Simulation summary

We ran r2SCAN+rVV10 on TaNiSi2 (tantalum nickel silicide) [Cmcm] and found that its cell volume per atom is 13.5 Å3/atom.

When NaGdRuH6 (sodium gadolinium ruthenium hydride) [F-43m] is calculated with PBEsol, the cell volume per atom is 9.5 Å3/atom.

We ran r2SCAN+D3(BJ) on elemental selenium (Se) [R-3m] and found that its cell volume per atom is 25.8 Å3/atom. As measured, Se (P21/c) has a volume of 30.28 Å³/atom (diffraction).

When SnMoSe3Te [Pm] is calculated with rev-vdW-DF2, the cell volume per atom is 24.7 Å3/atom.

We ran HSE06 on Rb2K2AgAuP2 [Pm] (+0.75% biaxial strain parallel to (010)) and found that its cell volume per atom is 30.4 Å3/atom.

We ran PBEsol on AuCuSO [R3m] and found that its cell volume per atom is 17.3 Å3/atom.

When CrMn2I6 (chromium manganese iodide) [C2/m] is calculated with r2SCAN+rVV10, the cell volume per atom is 33.5 Å3/atom.

We ran MACE-MPA-0 (machine-learned potential) on Ti7CoCu8 [Pmm2] (-3% uniaxial strain along [001]) and found that its cell volume per atom is 14.0 Å3/atom.

We ran PET-MAD-S 1.6 (machine-learned potential) on Hf2Zr2Pt3Au intermetallic [Pmm2] and found that its cell volume per atom is 19.2 Å3/atom.

When Al3Sb2As [Cmcm] is calculated with r2SCAN, the cell volume per atom is 21.6 Å3/atom.

When NiPdSn2S6 (nickel palladium tin sulfide) [Cm] is calculated with r2SCAN+rVV10, the cell volume per atom is 22.7 Å3/atom.

We ran SevenNet-0 (machine-learned potential) on caesium silver antimony chloride double perovskite [Fm-3m] and found that its cell volume per atom is 32.0 Å3/atom. In experiments on it, the volume is 30.32 Å³/atom (213 K, diffraction).

When Nb5Te4 [I4/m] (+1% biaxial strain in the (001) plane) is calculated with PBEsol, the cell volume per atom is 21.5 Å3/atom. In experiments on unstrained Nb5Te4 (I4/m), the volume is 21.63 Å³/atom (diffraction).

We ran SevenNet-l3i5 (machine-learned potential) on NbCu intermetallic [P4/nmm] and found that its cell volume per atom is 15.4 Å3/atom.

We ran r2SCAN on Au5Ni4 [C2/m] (remark: doubtful) and found that its cell volume per atom is 14.5 Å3/atom.

When CoPtPb8 intermetallic [C222] is calculated with r2SCAN, the cell volume per atom is 26.8 Å3/atom.

When UCo6Ge6 (uranium cobalt germanide) [P6/mmm] (+0.8% [11-20] uniaxial strain) is calculated with MACE-MPA-0 (machine-learned potential), the cell volume per atom is 13.7 Å3/atom.

When Sr2TaO4 (strontium tantalum oxide) [I4/mmm] is calculated with MACE-MPA-0 (machine-learned potential), the cell volume per atom is 14.8 Å3/atom.

When Fe3PtNi2 intermetallic [P3m1] is calculated with SevenNet-l3i5 (machine-learned potential), the cell volume per atom is 11.5 Å3/atom.

When TiRu2MoN4 [P-3m1] (at 9 GPa) is calculated with PET-MAD-S 1.6 (machine-learned potential), the cell volume per atom is 9.5 Å3/atom.

When Cd3Mg2Se4Te [R3m] is calculated with PBEsol, the cell volume per atom is 28.6 Å3/atom.

We ran r2SCAN on Ba2IrO6 (barium iridium oxide) [Fm-3m] (+4.5% biaxial strain parallel to (110)) and found that its cell volume per atom is 16.0 Å3/atom.

When MoCoPt2 intermetallic [P4/mmm] is calculated with r2SCAN (remark: doubtful), the cell volume per atom is 14.3 Å3/atom.

We ran rev-vdW-DF2 on CuSiS2Se [C2/m] (+2.4% biaxial strain parallel to (001)) and found that its cell volume per atom is 21.2 Å3/atom.

When ZrIr2Co intermetallic [P4/mmm] is calculated with HISS+SOC, the cell volume per atom is 14.6 Å3/atom.

We ran PBEsol on PdInF6 [P-1] (+2.4% uniaxial strain along [100]) and found that its cell volume per atom is 14.3 Å3/atom.

We ran r2SCAN on Au2SnSb2 (gold tin antimonide) [R-3m] and found that its cell volume per atom is 24.1 Å3/atom.

We ran PBEsol on Hf3Zr3GeSi2 [P-62m] (+1% biaxial strain in the (11-20) plane) and found that its cell volume per atom is 19.3 Å3/atom.

When Sr2Pd4As3 (strontium palladium arsenide) [I-4m2] is calculated with PET-OMat-S (machine-learned potential), the cell volume per atom is 21.3 Å3/atom.

We ran SevenNet-l3i5 (machine-learned potential) on Sr3Cu2Fe2O5S2 [I4/mmm] (-2% biaxial strain parallel to (001)) and found that its cell volume per atom is 14.6 Å3/atom.

We ran HSE06 on Hf6CrOsRu4 intermetallic [Immm] (remark: doubtful) and found that its cell volume per atom is 17.0 Å3/atom.

When MgZn2Cl6 [C2/m] is calculated with rVV10, the cell volume per atom is 21.9 Å3/atom.